Compound	Space group	Case	experiment	Theory	Remark	Result
Na2 Se2 Zn1	Ibam, no. 72	-	band gap 2.9 eV (powder, diffuse reflectance)	HSE06@PBE	-	theoretical minimum direct band gap 2.672 eV
Al3 As1 Ga1 P3	R3m, no. 160	-	-	DFT-LDA	-	harmonic average of the effective mass of holes over crystal directions 0.282 m_e
InGaP2	P3m1	-	-	vdW-DF	-	harmonic average of the effective mass of holes over crystal directions 0.105 m_e
Cd1 Cu3 O4	P3m1, no. 156	-	-	r2SCAN+D3(BJ)-ATM	doubtful	formation energy -0.63 eV/atom
B2 Na4 O5	C2/c, no. 15	+2% isotropic strain within the (100) plane	B2 Na4 O5 (C2/c): a = 10.618, b = 8.015, c = 6.287 Å (on the paper's own axes)	DFT (PBE)	-	cell length a 10.55 angstrom; b 8.230 angstrom; lattice parameter c 6.538 angstrom; mass density 2.415 g cm⁻³; average nearest-neighbour interatomic distance 1.741 angstrom; smallest first-neighbour distance of oxygen 1.372 angstrom
Cr1 Cu1 Fe1 Ga1	P4mm, no. 99	under 8 GPa	-	DFT (PBE)	-	cell length a 2.877 angstrom; lattice parameter c 5.962 angstrom; mass density 8.111 g cm⁻³; average nearest-neighbour interatomic distance 2.485 angstrom; smallest first-neighbour distance of gallium 2.468 angstrom; longest Ga bond length in the first coordination shell 2.877 angstrom
Mo1 S8 Sn2 W1	Pmm2, no. 25	-	-	rVV10	-	density of states within about 0.4 eV of the Fermi energy 0.373 states/eV per atom
Al1 Cu1 Ru1	Fmmm, no. 69	-	-	DFT (PBEsol)	-	V/N 13.2 A^3/atom
InAgB2C2	P-3m1	-	-	DFT (PBEsol)	-	mass density 6.783 g cm⁻³; average nearest-neighbour interatomic distance 1.996 angstrom; cell length a 2.811 angstrom; lattice parameter c 9.597 angstrom; average distance from the In site to its 12 nearest neighbors 2.963 angstrom
La2 O6 Pb1 Ti1	R3̄, no. 148	-	-	HSE06 hybrid DFT	-	theoretical minimum direct band gap 3.229 eV
Bi1 Se4 V1	P2₁/m, no. 11	P21 starting geometry	-	DFT-LDA	-	harmonic average of the effective mass of holes over crystal directions 0.562 m_e; structural energy difference relative to the Cmcm form -37.14 meV per atom
Br1 Cs2 Ge1 I5	I4mm, no. 107	-	-	DFT-LDA	-	elastic tensor component C44 10.68 GPa